First-principles data

a hybrid's calculation of manganese's light (HSE06 ΔSCF on r2SCAN+U's structure, scaled to measurement) run on GaMg2N4P (Pmn21) finished: Mn²⁺ emission energy = 1.849 eV
a hybrid's calculation of manganese's light (HSE06 ΔSCF on r2SCAN+U's structure, scaled to measurement) run on ordered Mg0.2Zn0.8Se (I-4) finished: Mn²⁺ emission energy = 2.169 eV
a hybrid's calculation of manganese's light (HSE06 ΔSCF on r2SCAN+U's structure, scaled to measurement) run on Mg4ZnSe5 (R3m) finished: Mn²⁺ emission energy = 2.201 eV
a hybrid's calculation of manganese's light (HSE06 ΔSCF on r2SCAN+U's structure, scaled to measurement) run on wolframite-type MgO4W (P2/c) finished: Mn²⁺ emission energy = 1.782 eV